First-principles data

As measured, Fe4MgNiO8 (alloy, Fd-3m) has a saturation moment per atom of 0.2132 μB (nanostructure, 5 K, SQUID saturation magnetization). With r²SCAN+U, we obtain for Fe4MgNiO8 (R3m) a magnetic moment of 0.86 μB/atom. Calculations on SrCr$_{2}$B$_{6}$ (Immm) with DFT-r2SCAN yield a magnetic moment of 0.00 μB/atom. Calculations on CuPdZr$_{2}$F$_{11}$ (C2/m) with DFT-r2SCAN yield a magnetic moment of 0.13 μB/atom. With r²SCAN+U+rVV10, we obtain for MnFeCl6 (C2/m) a magnetic moment of 0.12 μB/atom.